Computed values

Li3Cl2At (Imm2) / PBEsol / lowest optical phonon at the zone centre (negative if imaginary): 55.77 cm⁻¹ / mean electronic relative permittivity: 3.146 / long-wavelength refractive index (mean over directions): 1.774
tetragonal GaAl<sub>4</sub>P<sub>5</sub> (I-4, no. 82), biaxially strained by +1.6% in the (001) plane / r2SCAN / lowest optical phonon at the zone centre (negative if imaginary): 148.8 cm⁻¹ / mean lattice thermal conductivity at 300 K: 41.70 W/(m K) / lattice thermal conductivity across the c axis at 300 K: 42.46 W/(m K) / lattice thermal conductivity along the c axis at 300 K: 40.17 W/(m K) / mean lattice thermal conductivity at 300 K with a single isotope of each element: 42.64 W/(m K)
L12 Pt<sub>3</sub>Ti / HSE06 / energy of formation: -1.01 eV/atom
rhombohedral Mg<sub>2</sub>Zn<sub>5</sub>S<sub>7</sub> (R3m, no. 160) / r2SCAN / hole mass (harmonic mean over directions): 0.601 m_e
vacancy-ordered double perovskite Rb2PtCl6 (Fm-3m) / PBEsol / volume: 26.9 Å³/atom; vs experiment: volume 26.81 Å³/atom (diffraction)
Ti4InC2As (P-6m2) / r2SCAN+D3(BJ)-ATM / density of states within about 0.2 eV of the Fermi level: 0.486 states/eV per atom
MnWB4 (Immm) / LDA (remark: doubtful) / energy of formation: -0.18 eV/atom
monoclinic Sr<sub>4</sub>CdCuP<sub>2</sub>As<sub>2</sub> (Pm, no. 6) / SCAN (remark: doubtful: it includes the strain energy of another functional's geometry) / energy of formation: -0.93 eV/atom
trigonal Al<sub>2</sub>BP<sub>3</sub> (P3m1, no. 156), under 6 GPa / AM05 / calculated smallest direct gap: 1.395 eV
monoclinic TaSi<sub>4</sub>GeC<sub>4</sub> (Cm, no. 8) / PET-OMat-S (machine-learned potential) / shear modulus (Hill average): 77.27 GPa / Young's modulus (Hill average): 199.7 GPa / Poisson's ratio (Hill average): 0.292 / longitudinal speed of sound in a polycrystal: 7.006 km/s / transverse speed of sound in a polycrystal: 3.798 km/s / elastic Debye temperature: 538.9 K
rhombohedral CdLaAg<sub>2</sub> (R-3m, no. 166) / TPSS / volume: 23.3 Å³/atom
rhombohedral Nb<sub>2</sub>AsP (R3m, no. 160) / HSE06 / calculated band gap: 0.00 eV